With EAM (force field), we obtain for CoAu2Cu3 (P2/m) (-0.5% biaxial strain in the (001) plane) an average volume per atom of 13 Å3/atom.

Calculations on CaSnGe2 (P4/mmm) with r²SCAN yield an average volume per atom of 22 Å3/atom.

With r2SCAN+D3(BJ), we obtain for AlBN2 (P-6m2) (at 2 GPa) an average volume per atom of 12 Å3/atom.

Experimentally, CaZrO3 (Pm-3m) has a volume of 12.99 Å³/atom (diffraction). Calculations on CaZrO3 (P3m1) with DFT-LDA yield an average volume per atom of 12 Å3/atom.

Experiment gives LiNbO3 (R3c) a volume of 10.61 Å³/atom (293 K, diffraction). With PW91, we obtain for LiNbO3 (C2/m) an average volume per atom of 12 Å3/atom.

Measurements on unstrained Si (Fd-3m) find a volume of 20.02 Å³/atom (298 K, diffraction). Calculations on 4H-Si (P6_3/mmc) (+3% biaxial strain in the (11-20) plane) with GFN1-xTB (tight binding) yield an average volume per atom of 23 Å3/atom.

With WC, we obtain for Ag2Mg2CS (P4mm) an average volume per atom of 18 Å3/atom.

Calculations on InAl5As6 (Cm) with GGA-PBE yield an average volume per atom of 24 Å3/atom.